DFT results

formula, symmetry, case, lab value, theory, remark, result
wurtzite ZnTe(101̄0) surface, -, 11.1 Å thick film, "ZnTe (cubic, F-43m): electron affinity = 3.53 eV (298 K)", GGA-PBE, -, CBM depth below vacuum 3.14 eV
AlBP₂(112̄0) surface, P3m1, 7.0 Å thick film, -, HSE06@PBE, -, CBM depth below vacuum 3.75 eV
ordered In₀.₇₅Ga₀.₂₅P₀.₂₅As₀.₇₅, Pmm2, "neutral vacancy on the indium sublattice (next to 4 As), 32-atom supercell, referenced to the pure elements", -, vdW-DF-cx, doubtful: it includes the strain energy of another functional's geometry, formation energy 2.62 eV
ordered Hf₀.₅Zr₀.₅S₂, C2/m, -, -, optB88-vdW, doubtful, average electron effective mass 0.64 m₀
B20 CoSi(001) surface, P2₁3, 4.4 Å thick film, CoSi (P213): work function = 4.87 eV (polycrystal), LDA, -, E_vac − EF 4.85 eV
CuBr2, C2/m, "Al substituting for Cu, under -0.8% of biaxial strain in the (001) plane, 25% Al", -, PBE+D3(BJ), -, length of lattice vector a 7.109 Å; b lattice parameter 3.452 Å; c lattice constant 7.159 Å; average bond length at the dopant site (4 nearest neighbors) 2.437 Å; relative change in volume per atom 2.460 %
keatite (SiO₂), P4₃2₁2, "(001)-oriented surface, 9.1 Å thick film", "bulk SiO2 (P42/mnm): optical gap = 8.75 eV (single crystal, 290 K, optical absorption threshold)", PW91, -, calculated minimum direct energy gap 3.449 eV
PdPtGeSi, Cm, -, -, GGA-PBEsol, doubtful: it includes the strain energy of another functional's geometry, heat of formation -0.60 eV atom⁻¹
LuAgV₄O₁₂, P1̄, "neutral vanadium interstitial, 36-atom supercell", -, GGA-PBEsol, doubtful, maximum local spin moment 0.912 μ_B
ordered W₀.₅Mo₀.₅Se₁.₅Te₀.₅, Pmn2₁, "two-dimensional structure, 1 layer thick", -, PET-OMAD-S+D3(BJ) (machine-learned potential), -, heat of formation -0.33 eV atom⁻¹
Mg₂TiGeO₆, R3, "neutral magnesium on the germanium site, 40-atom supercell, referenced to the pure elements", -, SevenNet-l3i5 (machine-learned potential), -, formation energy 1.16 eV
zircon-type HfSiO₄(110) surface, -, 9.3 Å thick film, -, GGA-PBE, -, calculated minimum direct energy gap 4.514 eV